- AgTi6Ge [P-6m2], in the Ti6AgSn lattice: LDA+SOC (remark: doubtful: the average over energy may be far from the value at the Fermi level itself, and can even change the other way) DOS near EF (about ±0.2 eV) 1.265 states/eV per atom
- InScN2 [R-3m]: PBEsol compression modulus 196 GPa
- Cu3Mg3S4Te2 [P3m1], P = 1 GPa: PBEsol atomic volume 21.5 Å3/atom
- SrZn5 [P6/mmm]: r²SCAN atomic volume 18.2 Å3/atom [experiment: SrZn5 (Pnma): volume = 19.59 Å³/atom (diffraction)]
- A15 IrMo3: TPSS DOS near EF (about ±0.2 eV) 1.137 states/eV per atom
- LuZnPO [R-3m], -2.4% uniaxial strain along [1-100]: r²SCAN energy difference ΔE with respect to the unstrained lattice 4.873 meV atom⁻¹, applied uniaxial stress (σ > 0 for tension) -4.138 GPa
- Mg2ZnAsClI2 [Pm]: LDA atomic volume 29.6 Å3/atom
- MoSn2SiO6 [R3]: vdW-DF-cx DOS near EF (about ±0.2 eV) 0.460 states/eV per atom, near-EF spin polarization 100 %, largest local spin magnetic moment μ_spin 1.499 μB
- Ca2OPo [P4/nmm]: HSE06 compression modulus 51 GPa
- Ga2InN2As [Imm2], -0.75% equibiaxial strain in (001): LDA DOS near EF (about ±0.2 eV) 0.171 states/eV per atom, energy difference ΔE with respect to the unstrained lattice 0.820 meV atom⁻¹, direction-averaged in-plane stress σip (positive for tension) -1.104 GPa
- Xe [P63/mmc], P = 3 GPa: rVV10 lowest optical phonon frequency at Γ (imaginary shown as negative) 40.68 cm⁻¹
- ZnAl2Se3Te [P1]: PBEsol static dielectric constant 9.8